Calculated properties

Within HSE06@PBE, defect stannite In2ZnSe4 in #121 is found to have a computed band gap of 1.6 eV. Experiment gives In2ZnSe4 (I-42m) a band gap of 1.82 eV (film, 293 K, optical absorption).
GaIn2SeS3 in #156 (+4.5% uniaxial deformation along [11-20]) was studied in r²SCAN+D3(BJ), where its computed band gap equals 0.0 eV.
Ag7Nb in #229 was studied in DFT (PBE), where its computed band gap equals 0.0 eV.
rock-salt TbAs (-1.5% (001) biaxial strain) was studied in DFT (PBEsol), where its computed band gap equals 0.0 eV.
Within PBE0, InGaO3 in R3c is found to have a computed band gap of 4.1 eV. In experiments on InGaO3 (β-Ga2O3 type, C2/m), the band gap is 3.3 eV (approximate).
Within revPBE, In2Sc4SbAs in #123 is found to have a computed band gap of 0.0 eV.
Within DFT (r2SCAN), Co4Zr4Sb3As in #215 is found to have a computed band gap of 1.2 eV.
Within r²SCAN+rVV10, Li4RbCsCl6 in #12 is found to have a computed band gap of 5.8 eV.